With DFT-PBEsol, we obtain for CsRbCaClI3 (Imm2, No. 44) (remark: without LO-TO splitting) an ω_max(Γ) of 275 1/cm.
Calculations on MgY3C (Pm-3m, No. 221) (+3% axial strain in the [110] direction) with DFT-PBEsol (remark: without LO-TO splitting) yield an ω_max(Γ) of 317 1/cm.
Calculations on Li2TlBiO4 (I-42m) with HISS+SOC (remark: without LO-TO splitting) yield an ω_max(Γ) of 549 1/cm.
Calculations on Y2PdAg (P4/mmm, No. 123) (biaxially strained by -1% in the (110) plane) with optPBE-vdW (remark: without LO-TO splitting) yield an ω_max(Γ) of 169 1/cm.
With DFT (r2SCAN), we obtain for LaPdP (I41md, No. 109) (remark: without LO-TO splitting) an ω_max(Γ) of 307 1/cm.
Calculations on KNaMg2As2 (P4mm, No. 99) with hybrid DFT (HSE06) (remark: without LO-TO splitting) yield an ω_max(Γ) of 306 1/cm.
With rVV10, we obtain for GeVTe3 (R-3, No. 148) (remark: without LO-TO splitting) an ω_max(Γ) of 264 1/cm.
With SevenNet-0 (machine-learned potential), we obtain for Mg2CdZnO4 (P-42m, No. 111) (remark: without LO-TO splitting) an ω_max(Γ) of 500 1/cm.
Measurements on unstrained ZrO2 (monoclinic, P21/c) find a highest zone-centre phonon of 753 cm⁻¹ (powder, Raman spectroscopy). With DFT (r2SCAN), we obtain for rutile-type ZrO2 (biaxially strained by +1% in the (001) plane) (remark: without LO-TO splitting) an ω_max(Γ) of 762 1/cm.
Calculations on ScAgCuIn (F-43m, No. 216) with PET-MAD-S 1.6 (machine-learned potential) (remark: without LO-TO splitting) yield an ω_max(Γ) of 200 1/cm.
With DFT (LDA), we obtain for Cd2Si (Fm-3m, No. 225) (remark: without LO-TO splitting) an ω_max(Γ) of 200 1/cm.
With SOGGA, we obtain for tetragonal YC2 (biaxially strained by +1% in the (001) plane) (remark: without LO-TO splitting) an ω_max(Γ) of 1640 1/cm.